{"compound": "Pd-Ir compound Pd₇Ir", "space_group": "Fm3̄m", "method": "LDA", "V/N [Å3/atom]": 14.1}
{"compound": "CdMg₃ZnS₂Te₃", "space_group": "Cm", "method": "PBEsol+D3", "V/N [Å3/atom]": 27.6}
{"compound": "LuSc3S4F4", "space_group": "I4mm", "method": "SevenNet-0+D3(BJ) (machine-learned potential)", "V/N [Å3/atom]": 14.1}
{"compound": "Mg2Zn3S2Se3", "space_group": "R3m", "method": "PET-OMat-S (machine-learned potential)", "V/N [Å3/atom]": 23.5}
{"compound": "Ba-Sr-La-Ca compound Ba₂SrLa₃Ca₆", "space_group": "I4mm", "method": "HSE", "V/N [Å3/atom]": 47.0}
{"compound": "cadmium copper zinc oxide Cd₃Cu₂ZnO₆", "space_group": "C2", "method": "MACE-MPA-0 (machine-learned potential)", "V/N [Å3/atom]": 17.5}
{"compound": "V3Ta5", "space_group": "P4/mmm", "method": "r²SCAN", "V/N [Å3/atom]": 16.3}
{"compound": "rubidium hexafluorohafnate (Rb₂HfF₆)", "space_group": "Fm3̄m", "method": "mBEEF", "V/N [Å3/atom]": 19.2, "experiment": "Rb2HfF6 (P-3m1): volume 17.43 Å³/atom (diffraction)"}
{"compound": "cadmium mercury zinc sulfide CdHg₂Zn₂S₅", "space_group": "R3m", "method": "vdW-DF", "V/N [Å3/atom]": 25.5}
{"compound": "rhombohedral aluminium carbide", "space_group": "R3̄m", "method": "LDA", "V/N [Å3/atom]": 11.3, "experiment": "volume 11.42 Å³/atom (diffraction)"}
{"compound": "Cd₂STe", "space_group": "Pmn2₁", "system": "under an applied pressure of 2 GPa", "method": "GGA-PBEsol", "V/N [Å3/atom]": 28.0}
{"compound": "pyrite-type stannic oxide", "system": "-0.5% strain applied along the [111] axis", "method": "N12", "V/N [Å3/atom]": 11.0, "experiment": "unstrained SnO2 (P42/mnm): volume 11.92 Å³/atom (diffraction)"}
{"compound": "Ca-Pd compound CaPd₂", "space_group": "Imma", "method": "SG4", "V/N [Å3/atom]": 19.7}
{"compound": "Ti-Zn-Sn compound TiZn₂Sn", "space_group": "P4/mmm", "method": "LDA", "V/N [Å3/atom]": 15.6}
{"compound": "manganese aluminum (MnAl)", "space_group": "Pm3̄m", "system": "-0.8% (110) biaxial strain", "method": "LDA", "V/N [Å3/atom]": 11.8}
{"compound": "SrAgAsO₄", "space_group": "Cmcm", "method": "r²SCAN", "V/N [Å3/atom]": 15.2}